Formula; Space group; Functional; Theoretical band gap [eV]; expt.
Na7PaO6; R3; HSE; 4.38; -
AuBrSe₂; Cm; HSE; 0.08; -
MgGa2Te2Se2; P1; HSE; 2.48; -
Ce₃Rb₄S₈U; R3̄m; HSE; 1.01; -
RbK3Te2; P-4m2; HSE; 2.86; -
Y3Ga2; I4/mcm; r²SCAN; 0.00; -
MgCdTe2; P3m1; HSE; 2.22; -
Ba₂FeO₅Sc; Cmc2₁; HSE; 4.26; -
CaNaO₄P; Cmcm; HSE; 6.66; -
GeLa₃Zn₂; P3̄m1; r²SCAN; 0.00; -
Co9Te16; P2/m; HSE; 0.00; -
BiGd₃O₁₄Ru₄; R3̄m; HSE; 1.47; -
AcCoO₆Se; P312; r²SCAN+U; 2.94; -
NpO₁₂Y₆; R3̄; HSE; 3.91; -
La₂Pd₄Sb₃Sc; P4̄m2; r²SCAN; 0.00; -
Cs2Sr2PuO6; C2/m; r²SCAN; 0.92; -
Be₂F₈NaZn; C2/m; HSE; 0.00; -
Ba₄N₄V; P1̄; r²SCAN; 0.16; -
AuPdTe₃; P2₁/m; r²SCAN+rVV10; 0.00; -
AmFeO₃; Pnma; r²SCAN+U; 0.32; -
N₂SY₃; P3̄m1; r²SCAN; 0.00; -
wurtzite-derived N₃PZn₂; -; GW (G₀W₀@r²SCAN); 4.42; band gap 3.7 eV (powder, diffuse reflectance)
Cu₂In₂SSe₃; C2; HSE; 0.88; CuInS0.5Se1.5 (alloy, I-42d): band gap 1.0 eV (film, spray pyrolysis)
PuS₆Tl₃Y₂; C2/m; HSE; 2.31; -
MnSbO4; Pbcn; HSE; 2.18; -
C7H5ClN4O; P21/c; HSE; 4.63; -
CsK₄O₁₂Pu₃; C2/m; r²SCAN+U; 1.00; -
C₂₈H₁₈N₆O₁₀Zn₂; P1̄; HSE; 3.24; -
Ca3Mg4Pd4; Immm; r²SCAN; 0.00; -
GaSe₄Te₄V₄; F4̄3m; r²SCAN; 0.30; -
Ba2P2O7; Amm2; HSE; 6.35; -
Ga₄Mg₄Sr₃; Immm; r²SCAN; 0.00; -